Benchmark for Ca5Ir3O12 (P-62m)

### Lattice constant a
| source | value | notes |
|---|---|---|
| r2SCAN meta-GGA | 9.368 Å | calculated |
| GGA-PBEsol | 9.312 Å | calculated |
| measured | 9.427 Å | powder XRD |
| measured | 9.421 Å | hexagonal spin-chain, single crystal, single-crystal X-ray diffraction |

### Highest zone-center phonon (calculated without LO-TO splitting)
| source | value | notes |
|---|---|---|
| r2SCAN meta-GGA | 671 cm⁻¹ | calculated |
| measured | 657.3 cm⁻¹ | single crystal, 295 K, polarised Raman scattering |

### Lattice constant c
| source | value | notes |
|---|---|---|
| GGA-PBEsol | 3.19 Å | calculated |
| r2SCAN meta-GGA | 3.197 Å | calculated |
| measured | 3.195 Å | powder XRD |
| measured | 3.194 Å | hexagonal spin-chain, single crystal, single-crystal X-ray diffraction |